First-principles data

With vdW-DF-C09, we obtain for Mo1 O6 Zr2 [C2/m, no. 12] a magnetization M of 0.22 Bohr magnetons per atom. Calculations on Nb_Ge in nickel germanate [Fd-3m, no. 227] (substituted fraction x = 1/4) with DSH (remark: doubtful: the moment doesn't fit the electron count, so bands are partly filled on this k-mesh) yield a calculated widest DOS gap near the Fermi level EF of 4.122 eV, a calculated ε(lowest unoccupied) − ε(highest occupied) of 0.000 eV, a net spin magnetisation per cell of 15.25 μB and a maximum local spin moment of 1.830 μB. With SevenNet-l3i5 (machine-learned potential), we obtain for Au1 Nb1 [Cmme, no. 67] (remark: doubtful: it relaxed to a cell whose proportions differ from the given one's by over 8%) a Hill-averaged shear modulus GH of 16.21 GPa, a Young's modulus (Voigt–Reuss–Hill average) of 47.17 GPa, a Poisson's ratio (Hill) of 0.455, a longitudinal wave velocity of the polycrystalline aggregate of 3.836 km/s, a polycrystalline transverse sound velocity of 1.103 km/s and a Debye temperature ΘD from the average sound velocity of 142.7 K. Calculations on a (010)-oriented surface of gadolinium pyrosilicate [P2₁/c, no. 14] (16.5 Å slab) with HISS yield an ionization potential of 7.91 eV. Calculations on Pb substituting for In in InAl5Sb6 [P3m1] (1 in 4) with B3PW91 (remark: doubtful) yield a net spin magnetisation per cell of 0.500 μB and a maximum local spin moment of 0.105 μB. Calculations on As1 Cu3 S4 [P-43m, no. 215] with r2SCAN yield a cell length a of 5.260 angstrom. With PBEsol, we obtain for Co6 Ir1 Ta1 [P4/mmm, no. 123] a density of states within about 0.4 eV of the Fermi energy of 1.380 states/eV per atom, a degree of spin polarisation around EF of 2.67 % and a maximum local spin moment of 0.930 μB. Calculations on Co2 Ni1 Pd1 [Pmm2, no. 25] with EAM (force field) yield an atomic volume of 12.2 Å3/atom. With LDA, we obtain for neutral Va_Cd in Cd1 O6 Sc2 Sn1 [R3, no. 146] (calculated in a cell of 40 atoms) a net spin magnetisation per cell of 2 μB and a maximum local spin moment of 0.338 μB. With PBEsol, we obtain for As2 C2 Mn1 Ti3 [P3m1, no. 156] a density of states within about 0.4 eV of the Fermi energy of 0.461 states/eV per atom, a degree of spin polarisation around EF of 4.49 % and a maximum local spin moment of 1.532 μB. With rMS-RPBEl, we obtain for neutral Va_Pt (6-fold site) in Pt5 Sr1 [P6/mmm, no. 191] (supercell size: 36 atoms, chemical potential limit: Sr-rich) (remark: doubtful: it includes the strain energy of another functional's geometry) an E_f of 0.55 eV. With r²SCAN+D3(BJ)-ATM, we obtain for Al3 Ga1 In1 P5 [P1, no. 1] a calculated widest DOS gap near the Fermi level EF of 1.681 eV and a calculated ε(lowest unoccupied) − ε(highest occupied) of 1.681 eV. With HSE06, we obtain for Pt_Ir in Ag2 Ir1 Zn5 [C2/m, no. 12] (substituted fraction x = 1/4) an energy of substitution of -0.70 eV. Calculations on neutral Va_Se in Se2 Te4 Zr3 [P-3m1, no. 164] (vs. pure elements, 36 atoms/cell) with HSE06+D3(BJ) (remark: doubtful: it includes the strain energy of another functional's geometry) yield an E_f of 4.07 eV. With mBEEF, we obtain for Fe2CrCSn [P4/mmm] a density of states within about 0.4 eV of the Fermi energy of 0.665 states/eV per atom, a degree of spin polarisation around EF of -24.69 % and a maximum local spin moment of 2.623 μB. With HSE06+D3, we obtain for a nanosheet of I2 Mg2 Se1 [P-3m1, no. 164] (3-layer) an ionization potential of 6.74 eV. Calculations on Al1 Ga1 In1 P3 [Cm, no. 8] with PET-OMAD-S (machine-learned potential) yield a bulk modulus B0 of 68 GPa. With PBEsol, we obtain for As substituting for Al in AlB2 [P6/mmm] (1 in 18) a density of states within about 0.4 eV of the Fermi energy of 0.116 states/eV per atom. With r²SCAN+SOC, we obtain for neutral Ptᵢ in B2 Pt5 [P-1, no. 2] (calculated in a cell of 28 atoms) a density of states within about 0.4 eV of the Fermi energy of 0.427 states/eV per atom. With BEEF-vdW, we obtain for neutral Zr_Zn in Ag1 Sn1 Zn1 Zr1 [Pmmm, no. 47] (vs. pure elements, 32 atoms/cell) (remark: doubtful: it includes the strain energy of another functional's geometry) an E_f of 0.50 eV. Calculations on a (100)-oriented surface of Bi1 Cu1 Mn1 Se3 [P2₁/m, no. 11] (15.1 Å slab) with HISS (remark: not the ground state) yield an ionization potential of 5.09 eV. With HSEsol, we obtain for a nanosheet of ordered Sb₂S₀.₅Te₂.₅ [Cm, no. 8] (2-layer) (remark: doubtful) an electron affinity of 4.20 eV. Calculations on Ba1 Mo2 Se3 W1 [P2₁/m, no. 11] with r2SCAN yield a formation energy of -0.89 eV per atom. With PBEsol, we obtain for a (11-20)-oriented surface of Ag1 La1 Pb1 [P6₃mc, no. 186] (4.9 Å slab) an ionization potential of 3.80 eV. Calculations on Pt1 Rh1 Sc1 Y1 [P4mm, no. 99] with PET-OMAD-S (machine-learned potential) yield a formation energy of -1.04 eV per atom. Calculations on lithium carbonate [P6₃/mmc, no. 194] with r2SCAN yield a formation energy of -1.88 eV per atom. Experiment gives Li2CO3 (C2/c) a formation enthalpy of -1200 kJ/mol, or -2.1 eV/atom (thermochemical compilation). Calculations on Au2 V3 [I4/mmm, no. 139] with r2SCAN yield a density of states within about 0.4 eV of the Fermi energy of 0.752 states/eV per atom. With rMS-RPBEl, we obtain for Co1 Ge2 Si2 W1 [P4/mmm, no. 123] a density of states within about 0.4 eV of the Fermi energy of 0.319 states/eV per atom. With B1WC, we obtain for Sn_Sb in Ca1 Sb1 Sr1 [I4/mmm, no. 139] (substituted fraction x = 1/10) a net spin magnetisation per cell of 1 μB and a maximum local spin moment of 0.027 μB. With mBEEF, we obtain for a neutral N vacancy (site 3 of 3) in PbN3Cl [P21/m] (40-atom cell) a net spin magnetisation per cell of 1 μB and a maximum local spin moment of 0.271 μB. With PET-OMat-S (machine-learned potential), we obtain for a neutral Ag-on-Mg antisite in MgAu5Ag2 [C2/m] (32-atom cell, from the pure elements) an E_f of 1.45 eV. Calculations on neutral Va_Sr in Au1 N1 Pt1 Sr2 [P4/mmm, no. 123] (vs. pure elements, 30 atoms/cell) with vdW-DF3-opt1 (remark: doubtful: it includes the strain energy of another functional's geometry) yield an E_f of 2.91 eV.